Simulation summary

MoNi3 (#59) by GGA-PBE => density 9.497 g/cm^3, average nearest-neighbor distance 2.509 Å, a 4.236 Å, cell parameter along the b axis 5.031 Å, cell length c 4.463 Å, average distance from Mo to its 12 nearest neighbors 2.565 Å [experiment: a = 5.06 Å (oP8, on the paper's own axes)]
Ba2SnPbAs2I2 (#25), 1 + 1 superlattice by GGA-PBE => density 4.080 g/cm^3, average nearest-neighbor distance 3.040 Å, a 4.437 Å, cell parameter along the b axis 5.461 Å, cell length c 16.87 Å, average distance from Pb to its 2 nearest neighbors 2.824 Å
SbAsS2I2 (#11), 2 + 2 superlattice by PBE+D3(BJ) => density 5.130 g/cm^3, average nearest-neighbor distance 2.609 Å, a 8.365 Å, cell parameter along the b axis 3.938 Å, cell length c 10.12 Å, angle between the a and c axes of the conventional cell 91.05 degrees
MgInNb6 (Pm-3), 1 + 1 superlattice by GGA-PBEsol => density 8.050 g/cm^3, average nearest-neighbor distance 2.664 Å, a 5.238 Å, average distance from Mg to its 12 nearest neighbors 2.918 Å, average distance from In to its 12 nearest neighbors 2.938 Å
CdZnSeS (#160) by GGA-PBEsol => density 5.102 g/cm^3, average nearest-neighbor distance 2.441 Å, a 4.020 Å, cell length c 20.15 Å, average distance from S to its 4 nearest neighbors 2.436 Å
A-type Lu2O3 by GGA-PBE => density 10.42 g/cm^3, average nearest-neighbor distance 2.217 Å, a 3.564 Å, cell length c 5.763 Å, average distance from Lu to its 7 nearest neighbors 2.321 Å [experiment: Lu2O3 (bcc, Ia-3): density 9.42 g/cm³]
CsAuTe (#51) by GGA-PBEsol => density 6.578 g/cm^3, average nearest-neighbor distance 2.980 Å, a 5.896 Å, cell parameter along the b axis 5.398 Å, cell length c 7.257 Å, average distance from Cs to its 12 nearest neighbors 3.958 Å [experiment: a = 6.211, b = 5.327, c = 7.172 Å (diffraction, on the paper's own axes)]
CoNi3Al4Si4 (P21/m), 4 + 4 superlattice by DFT-LDA => density 4.677 g/cm^3, average nearest-neighbor distance 2.309 Å, a 6.652 Å, cell parameter along the b axis 3.838 Å, cell length c 12.85 Å, angle between the a and c axes of the conventional cell 99.77 degrees